Calculated properties

- HfZrIr6B in No. 99: DFT (r2SCAN) calculated bandgap energy 0.00 eV
- Ag: EAM (force field) average volume per atom 17.1 Å³ per atom [experiment: volume = 16.87 Å³/atom (diffraction)]
- W3Re in No. 10, +2% biaxial strain in the (001) plane: PET-MAD-S 1.6 (machine-learned potential) average volume per atom 16.0 Å³ per atom
- ZrGe2SiO8 in Imm2, at 4 GPa: CHGNet 0.3.0 (machine-learned potential) average volume per atom 10.0 Å³ per atom
- Hf2CoAl3 in No. 194: DFT-PBE net magnetization 0.21 μB per atom
- TiMoSeS in No. 156, -0.75% uniaxial strain along [11-20]: PET-OMAD-S (machine-learned potential) average volume per atom 14.9 Å³ per atom
- MoCrS4 in No. 187: DFT (LDA) average volume per atom 16.0 Å³ per atom
- GeSi7 in No. 38: CHGNet 0.3.0 (machine-learned potential) (remark: without LO-TO splitting) top zone-centre optical mode 396 cm^-1
- Pd2Te2SeS in No. 6: DFT (r2SCAN) E_f -0.31 eV atom⁻¹
- KMgVF6 in No. 74: DFT (r2SCAN) max. atomic spin moment m_s 1.860 μB
- PbAl2SnO6 in No. 123: DFT-PBE elastic constant C33 290.6 GPa, elastic constant C44 4.90 GPa
- PdSe2 in Pa-3, +0.75% biaxial strain in the (110) plane: DFT (LDA) average volume per atom 19.0 Å³ per atom [experiment: unstrained PdSe2 (Pbca): volume = 21.20 Å³/atom (diffraction)]
- GeSi3 in No. 12: WC calculated bandgap energy 0.43 eV
- MoSeTe in No. 164, -1.2% biaxial strain in the (0001) plane: rev-vdW-DF2 electron effective mass m* 0.53 mₑ
- Al4SbPS3 in P-6m2: DFT-PBEsol average volume per atom 20.5 Å³ per atom
- Y2BiSbO7 in No. 74, +3.6% shear strain between [001] and [010]: DFT-PBE (remark: doubtful) electron effective mass m* 0.73 mₑ
- Mg4GeSiO8 in No. 216, on the lattice of Mg4SnSiO8: PBE0 calculated min. direct gap 5.985 eV
- MgGaAlSe4 in I-4: DFT (LDA) (remark: doubtful) direction-averaged hole mass m_h (harmonic mean) 0.393 mₑ
- BaSrTi2O6 in Amm2, at 4 GPa: DFT-PBEsol (remark: doubtful) direction-averaged hole mass m_h (harmonic mean) 1.135 mₑ
- InScAl2O6 in No. 8: MACE-MPA-0+D3(BJ) (machine-learned potential) E_f -2.87 eV atom⁻¹
- Y2In3AlN6 in Amm2: PET-MAD-S 1.6 (machine-learned potential) lowest q = 0 optical phonon frequency ν_opt (minus sign if imaginary) -294.0 cm^-1
- 2H-WSe2, -0.75% biaxial strain in the (0001) plane: PET-MAD-S 1.6+D3(BJ) (machine-learned potential) average volume per atom 20.6 Å³ per atom [experiment: unstrained WSe2 (P63/mmc): volume = 20.15 Å³/atom (diffraction)]
- CuZr in No. 221: DFT-PBEsol (remark: doubtful) net magnetization 0.11 μB per atom
- Pb3S2Se in Immm: MACE-MPA-0 (machine-learned potential) average volume per atom 28.3 Å³ per atom
- Ag3Fe in No. 225: DFT (r2SCAN) electronic density of states near the Fermi level (within about 0.2 eV) 0.709 states/eV per atom, avg. Fermi velocity v_F 4.460 10⁵ m/s, spin polarisation near the Fermi level -60.39 %, max. atomic spin moment m_s 3.217 μB
- KEuPd5Cu5 in No. 35: revPBE+U (remark: doubtful) electronic density of states near the Fermi level (within about 0.4 eV) 0.427 states/eV per atom, spin polarisation near the Fermi level 3.57 %
- Pt2Si3 in No. 194, +2% uniaxial strain along [1-100]: DFT-PBE calculated bandgap energy 0.00 eV
- NaLaVO4 in No. 107, +5.4% shear strain between [001] and [100]: DFT (LDA) net magnetization 0.11 μB per atom
- InGaN2 in Cm, -4.5% uniaxial strain along [001], other dimensions held: DFT-PBEsol mean NN distance 1.970 Å, smallest first-neighbour distance of indium 2.080 Å, maximum first-shell In–neighbour separation r_max 2.135 Å
- W4Te3S5, sheet, -1.5% biaxial strain in its plane: DFT-PBEsol (remark: doubtful) work function Φ 5.01 eV
- YGa3N4 in No. 7, on the lattice of InGa3N4: vdW-DF-cx electron effective mass m* 0.21 mₑ
- Ti3ReS7Te in No. 156: rVV10 electronic density of states near the Fermi level (within about 0.4 eV) 0.636 states/eV per atom, spin polarisation near the Fermi level 4.89 %, max. atomic spin moment m_s 0.152 μB